Crystal  Space group  System  Functional  Result  measured
orthorhombic PtSi  Pnma  -  GGA-PBE  length of lattice vector a 5.656 Å; lattice parameter b 3.629 Å; c-axis lattice parameter 5.994 Å; theoretical density 12.05 g/cm^3; mean nearest-neighbour (NN) spacing 2.438 Å; minimum interatomic distance 2.438 Å  a = 5.577 Å (diffraction, on the paper's own axes), density 12.394 g/cm³ (MnP type, X-ray density)
Sb$_{2}$S$_{3}$  No. 62  -  PBE+D3(BJ)  length of lattice vector a 11.15 Å; lattice parameter b 3.839 Å; c-axis lattice parameter 10.92 Å  a = 11.33, b = 3.83, c = 11.25 Å (diffraction, on the paper's own axes)
In$_{2}$AlN$_{3}$  No. 156  -  GGA-PBE  length of lattice vector a 3.417 Å; c-axis lattice parameter 16.80 Å  -
Si3CGe2  P3m1  P substituting for C, under +2.25% of biaxial strain in the (0001) plane (on the ordered crystal's own axes), 1 in 4  GGA-PBEsol  length of lattice vector a 3.724 Å; c-axis lattice parameter 9.035 Å; average distance from the dopant site to its nearest neighbor 2.248 Å; per-atom volume change ΔV/V$_{0}$ 0.451 %  -